ZrSiS in P4/nmm by BEEF-vdW -> isotropic shear modulus 86.6 GPa, effective isotropic Young modulus Y 210 GPa, ν (polycrystalline) 0.214, c11 255 GPa, c12 69.7 GPa, c13 76.5 GPa
cubic ZrC by revPBE -> isotropic shear modulus 158 GPa, effective isotropic Young modulus Y 382 GPa, ν (polycrystalline) 0.205, c11 444 GPa, c12 102 GPa, c13 102 GPa; vs observed: shear modulus = 170 GPa (single crystal), Young's modulus = 406.7 GPa (cubic, ceramic, ASTM E1876 dynamic Young's modulus measurement), Poisson's ratio = 0.196 (cubic, 293 K, polycrystal average from single-crystal data), C11 = 472 GPa (cubic, single crystal, 298 K), C12 = 98.7 GPa (rock salt, single crystal)
PrFe4P12 in Im-3 by optB88-vdW -> isotropic shear modulus 116 GPa, effective isotropic Young modulus Y 276 GPa, ν (polycrystalline) 0.192, c11 312 GPa, c12 67.8 GPa, c13 67.8 GPa
β-AgI in P63mc by rVV10 -> isotropic shear modulus 4.09 GPa, effective isotropic Young modulus Y 11.7 GPa, ν (polycrystalline) 0.434, c11 34.8 GPa, c12 27.1 GPa, c13 25.5 GPa; vs observed: shear modulus = 4.4 GPa (β), Young's modulus = 12 GPa (β), Poisson's ratio = 0.4 (β), C11 = 29.3 GPa (β, single crystal, 298 K, constant electric field), C12 = 21.3 GPa (wurtzite, 298 K), C13 = 19.6 GPa (β, single crystal, 298 K, constant electric field)
matlockite-type PbBrF by r²SCAN -> isotropic shear modulus 17.1 GPa, effective isotropic Young modulus Y 44.7 GPa, ν (polycrystalline) 0.306, c11 78.0 GPa, c12 39.2 GPa, c13 32.4 GPa
Nb2SnC MAX phase in P63/mmc by r²SCAN+D4 -> isotropic shear modulus 85.8 GPa, effective isotropic Young modulus Y 221 GPa, ν (polycrystalline) 0.289, c11 267 GPa, c12 106 GPa, c13 139 GPa; vs observed: Young's modulus = 216 GPa
chalcopyrite ZnSnP2 in I-42d by AM05 -> isotropic shear modulus 41.4 GPa, effective isotropic Young modulus Y 104 GPa, ν (polycrystalline) 0.256, c11 107 GPa, c12 52.6 GPa, c13 52.4 GPa
half-Heusler ZrNiSn in F-43m by vdW-DF2 -> isotropic shear modulus 59.6 GPa, effective isotropic Young modulus Y 150 GPa, ν (polycrystalline) 0.256, c11 188 GPa, c12 59.6 GPa, c13 59.6 GPa; vs observed: shear modulus = 75.1 GPa (half-Heusler, isotropic polycrystal, printed as c44, RUS), Young's modulus = 214 GPa (half-Heusler, polycrystal, PECS sintered, RUS), Poisson's ratio = 0.249 (half-Heusler, polycrystal, RUS)
monoclinic Cu2GeS3 by PBE+D3 -> isotropic shear modulus 34.2 GPa, effective isotropic Young modulus Y 90.1 GPa, ν (polycrystalline) 0.317, c11 141 GPa, c12 58.1 GPa, c13 49.5 GPa
YNi2B2C in I4/mmm by LDA -> isotropic shear modulus 83.6 GPa, effective isotropic Young modulus Y 222 GPa, ν (polycrystalline) 0.327, c11 323 GPa, c12 164 GPa, c13 163 GPa; vs observed: C11 = 284 GPa (300 K, time of flight), C12 = 145 GPa (300 K, time of flight), C13 = 125 GPa (300 K, ultrasound)
garnet-type Co3Al2Si3O12 by PBE -> isotropic shear modulus 78.2 GPa, effective isotropic Young modulus Y 202 GPa, ν (polycrystalline) 0.289, c11 267 GPa, c12 105 GPa, c13 105 GPa
cubic I1 Li1 in Fm-3m by SCAN -> isotropic shear modulus 13.5 GPa, effective isotropic Young modulus Y 33.7 GPa, ν (polycrystalline) 0.246, c11 38.2 GPa, c12 14.0 GPa, c13 14.0 GPa; vs observed: shear modulus = 10.89 GPa (rock salt, single crystal, 295 K, Hill average of single-crystal constants, ultrasonic pulse), Young's modulus = 27.45 GPa (NaCl structure, polycrystal, 298 K, Voigt-Reuss-Hill average of single-crystal constants, from single-crystal elastic constants), Poisson's ratio = 0.264 (single crystal, 300 K), C11 = 28.5 GPa (300 K), C12 = 14 GPa (NaCl type, 298 K, adiabatic)
h-HoMnO3 by r²SCAN+U -> isotropic shear modulus 79.1 GPa, effective isotropic Young modulus Y 206 GPa, ν (polycrystalline) 0.301, c11 236 GPa, c12 118 GPa, c13 132 GPa
O'3-NaNiO2 in C2/m by r²SCAN -> isotropic shear modulus 81.0 GPa, effective isotropic Young modulus Y 202 GPa, ν (polycrystalline) 0.245, c11 219 GPa, c12 84.9 GPa, c13 63.3 GPa
KF in Fm-3m by r²SCAN0 -> isotropic shear modulus 18.8 GPa, effective isotropic Young modulus Y 48.1 GPa, ν (polycrystalline) 0.281, c11 79.5 GPa, c12 15.0 GPa, c13 15.0 GPa; vs observed: shear modulus = 16 GPa, Young's modulus = 41 GPa, Poisson's ratio = 0.28, C11 = 65.6 GPa (NaCl type, single crystal, 298 K), C12 = 14.27 GPa (B1, single crystal, 298 K, adiabatic)
eulytine (Bi4Si3O12) by r²SCAN -> isotropic shear modulus 56.0 GPa, effective isotropic Young modulus Y 131 GPa, ν (polycrystalline) 0.170, c11 145 GPa, c12 26.4 GPa, c13 26.4 GPa
orthorhombic BeSiN2 in Pna21 by PBEsol -> isotropic shear modulus 174 GPa, effective isotropic Young modulus Y 416 GPa, ν (polycrystalline) 0.197, c11 498 GPa, c12 126 GPa, c13 83.1 GPa
α-Al2O3 in R-3c by r²SCAN+D4 -> isotropic shear modulus 168 GPa, effective isotropic Young modulus Y 414 GPa, ν (polycrystalline) 0.235, c11 507 GPa, c12 165 GPa, c13 122 GPa; vs observed: shear modulus = 162 GPa (corundum), Young's modulus = 380 GPa (α), Poisson's ratio = 0.21 (density 3.7 g/cm3, not fully dense), C11 = 495 GPa (sapphire, 293 K), C12 = 163 GPa (sapphire, single crystal), C13 = 116 GPa (corundum, 298 K)
B2 YMg in Pm-3m by HSEsol -> isotropic shear modulus 26.5 GPa, effective isotropic Young modulus Y 66.6 GPa, ν (polycrystalline) 0.257, c11 61.1 GPa, c12 37.9 GPa, c13 37.9 GPa; vs observed: shear modulus = 26.8 GPa (Voigt average from measured stiffnesses), C11 = 53.3 GPa, C12 = 36.4 GPa
C16 CuAl2 by vdW-DF3-opt2 -> isotropic shear modulus 39.6 GPa, effective isotropic Young modulus Y 105 GPa, ν (polycrystalline) 0.326, c11 178 GPa, c12 64.2 GPa, c13 57.0 GPa; vs observed: shear modulus = 41.4 GPa (4.2 K, ultrasonic pulse-echo), Young's modulus = 109.9 GPa (theta phase, 4.2 K, pulse-echo-overlap ultrasound), Poisson's ratio = 0.34 (4.2 K, ultrasonic pulse-echo)
TiBe12 in I4/mmm by rVV10 -> isotropic shear modulus 139 GPa, effective isotropic Young modulus Y 308 GPa, ν (polycrystalline) 0.107, c11 366 GPa, c12 -0.2 GPa, c13 33.4 GPa; vs observed: shear modulus = 127 GPa (ceramic, ultrasonic velocity), Young's modulus = 282 GPa (D2b), Poisson's ratio = 0.099 (D2b)
Hf2SnC MAX phase by optB88-vdW -> isotropic shear modulus 86.6 GPa, effective isotropic Young modulus Y 216 GPa, ν (polycrystalline) 0.247, c11 245 GPa, c12 72.1 GPa, c13 99.6 GPa; vs observed: Young's modulus = 237 GPa (211 MAX phase)
chalcopyrite AgGaSe2 by vdW-DF2 -> isotropic shear modulus 13.9 GPa, effective isotropic Young modulus Y 37.4 GPa, ν (polycrystalline) 0.344, c11 54.5 GPa, c12 34.3 GPa, c13 34.1 GPa; vs observed: C11 = 80.1 GPa (inelastic neutron scattering), C12 = 51.6 GPa (inelastic neutron scattering), C13 = 52.6 GPa (inelastic neutron scattering)
titanite-type CaSi2O5 in C2/c by rev-vdW-DF2 -> isotropic shear modulus 62.5 GPa, effective isotropic Young modulus Y 167 GPa, ν (polycrystalline) 0.334, c11 258 GPa, c12 85.7 GPa, c13 89.1 GPa
beta-PbF2 by vdW-DF-cx -> isotropic shear modulus 23.1 GPa, effective isotropic Young modulus Y 62.6 GPa, ν (polycrystalline) 0.357, c11 108 GPa, c12 55.6 GPa, c13 55.6 GPa; vs observed: shear modulus = 22.7 GPa (β), Young's modulus = 60.6 GPa (β), Poisson's ratio = 0.333 (fluorite, 300 K, Hill average of single-crystal elastic constants, ultrasonic pulse), C11 = 88.8 GPa (fluorite, single crystal), C12 = 47.2 GPa (cubic, single crystal, 300 K)
antiferroelectric KCN by vdW-DF2 -> isotropic shear modulus 6.03 GPa, effective isotropic Young modulus Y 16.3 GPa, ν (polycrystalline) 0.351
tetragonal Mo2 N1 in I41/amd by r²SCAN -> isotropic shear modulus 92.0 GPa, effective isotropic Young modulus Y 252 GPa, ν (polycrystalline) 0.369, c11 561 GPa, c12 159 GPa, c13 255 GPa; vs observed: Mo2 N1 (fcc, Fm-3m): Young's modulus = 401 GPa (film, nanoindentation)
CrVO4-type InVO4 by revPBE -> isotropic shear modulus 39.4 GPa, effective isotropic Young modulus Y 101 GPa, ν (polycrystalline) 0.276, c11 182 GPa, c12 57.8 GPa, c13 59.3 GPa
alpha-WB in I41/amd by HSE06 -> isotropic shear modulus 231 GPa, effective isotropic Young modulus Y 574 GPa, ν (polycrystalline) 0.243, c11 624 GPa, c12 243 GPa, c13 245 GPa; vs observed: WB (β, orthorhombic Bf CrB-type, Cmcm): Young's modulus = 608 GPa
szomolnokite (FeSO4·H2O) in C2/c by revTPSS -> isotropic shear modulus 23.5 GPa, effective isotropic Young modulus Y 59.9 GPa, ν (polycrystalline) 0.276, c11 121 GPa, c12 55.0 GPa, c13 29.3 GPa
zircon ErVO4 by r²SCAN -> isotropic shear modulus 56.5 GPa, effective isotropic Young modulus Y 151 GPa, ν (polycrystalline) 0.332, c11 270 GPa, c12 56.1 GPa, c13 94.1 GPa; vs observed: C11 = 256.6 GPa (Brillouin scattering), C12 = 53 GPa (Brillouin scattering), C13 = 79 GPa (Brillouin scattering)
Nb4AlC3 in P63/mmc by r²SCAN+rVV10 -> isotropic shear modulus 156 GPa, effective isotropic Young modulus Y 382 GPa, ν (polycrystalline) 0.223, c11 448 GPa, c12 131 GPa, c13 138 GPa; vs observed: shear modulus = 127 GPa (413 MAX phase), Young's modulus = 306 GPa (413 MAX phase), Poisson's ratio = 0.2 (413 MAX phase)